DFT results

formula  symmetry  theory  remark  result  experimental value
Fe4Ta2O9  P-1  r2SCAN  -  highest magnetic moment on any atom 3.43 Bohr magnetons; volume magnetization μ_0M 0.84 T  -
Sm₂Co₅Ga₂  R-3m  r2SCAN  4f moments left out  highest magnetic moment on any atom 1.85 Bohr magnetons; volume magnetization μ_0M 0.21 T; magnitude of the spin polarization at the Fermi level 32 %; lowest energy among non-FM spin configurations, referenced to FM -28 meV per magnetic atom  -
FeGeO₃ clinopyroxene  C2/c  r²SCAN+U  -  highest magnetic moment on any atom 3.49 Bohr magnetons; volume magnetization μ_0M 0.00 T; lowest energy among non-FM spin configurations, referenced to FM -3 meV per magnetic atom  -
CuMnVO₄  Cmcm  r2SCAN  -  highest magnetic moment on any atom 4.09 Bohr magnetons; volume magnetization μ_0M 0.00 T; lowest energy among non-FM spin configurations, referenced to FM -16 meV per magnetic atom  -
Re₇Fe₃  P2₁  r2SCAN  -  highest magnetic moment on any atom 2.34 Bohr magnetons; volume magnetization μ_0M 0.49 T; magnitude of the spin polarization at the Fermi level 15 %; lowest energy among non-FM spin configurations, referenced to FM 9 meV per magnetic atom  -
PuPd8  I4/mmm  r2SCAN  the magnetic order is undecided  highest magnetic moment on any atom 4.09 Bohr magnetons; volume magnetization μ_0M 0.00 T; magnitude of the spin polarization at the Fermi level 0.00 %; lowest energy among non-FM spin configurations, referenced to FM -1 meV per magnetic atom  -
Ti₃VGa₂N₂  P3m1  r2SCAN  -  highest magnetic moment on any atom 0.85 Bohr magnetons; volume magnetization μ_0M 0.00 T; magnitude of the spin polarization at the Fermi level 0.00 %; lowest energy among non-FM spin configurations, referenced to FM -44 meV per magnetic atom  -
Bi₃₁CoO₃₂Se₁₆  P4mm  r2SCAN  the magnetic order is undecided  highest magnetic moment on any atom 2.52 Bohr magnetons; volume magnetization μ_0M 0.03 T; magnitude of the spin polarization at the Fermi level 19 %; lowest energy among non-FM spin configurations, referenced to FM 0.0 meV per magnetic atom  -
Sc₂Mg₃Tl₃  P4/mmm  r2SCAN  the magnetic order is undecided  highest magnetic moment on any atom 0.36 Bohr magnetons; volume magnetization μ_0M 0.07 T; magnitude of the spin polarization at the Fermi level 28 %; lowest energy among non-FM spin configurations, referenced to FM 3 meV per magnetic atom  -
BiMg₂O₄  Fd-3m  r2SCAN  -  highest magnetic moment on any atom 0.17 Bohr magnetons; volume magnetization μ_0M 0.00 T; lowest energy among non-FM spin configurations, referenced to FM -7 meV per magnetic atom  -
Ti₂FeRu₄RhB₂  P2/m  r2SCAN  -  highest magnetic moment on any atom 3.20 Bohr magnetons; volume magnetization μ_0M 0.02 T; magnitude of the spin polarization at the Fermi level 4 %; lowest energy among non-FM spin configurations, referenced to FM -39 meV per magnetic atom  Ti2FeRu4RhB2 (P4/mbm): saturation moment per atom = 0.06 μB (5 K, at 7 T)
2H-BaMnO3  P63/mmc  r²SCAN+U  -  highest magnetic moment on any atom 2.54 Bohr magnetons; volume magnetization μ_0M 0.00 T; lowest energy among non-FM spin configurations, referenced to FM -106 meV per magnetic atom  ordered moment = 1.31 μB (for Mn, 1.7 K, neutron powder diffraction)
ZrCo₄Ga₃  P4/mmm  r2SCAN  -  highest magnetic moment on any atom 1.04 Bohr magnetons; volume magnetization μ_0M 0.00 T; magnitude of the spin polarization at the Fermi level 0.00 %; lowest energy among non-FM spin configurations, referenced to FM -48 meV per magnetic atom  -
Mn₂Ga₃  P4/mmm  r2SCAN  -  highest magnetic moment on any atom 3.37 Bohr magnetons; volume magnetization μ_0M 0.00 T; magnitude of the spin polarization at the Fermi level 0.00 %; lowest energy among non-FM spin configurations, referenced to FM -54.1 meV per magnetic atom  -
CaFeO2  P-421m  r²SCAN+U  -  highest magnetic moment on any atom 3.35 Bohr magnetons; volume magnetization μ_0M 0.00 T; lowest energy among non-FM spin configurations, referenced to FM -92 meV per magnetic atom  -
MnSnI₄  P2/c  r²SCAN+U+rVV10  -  highest magnetic moment on any atom 4.64 Bohr magnetons; volume magnetization μ_0M 0.00 T; lowest energy among non-FM spin configurations, referenced to FM -1 meV per magnetic atom  -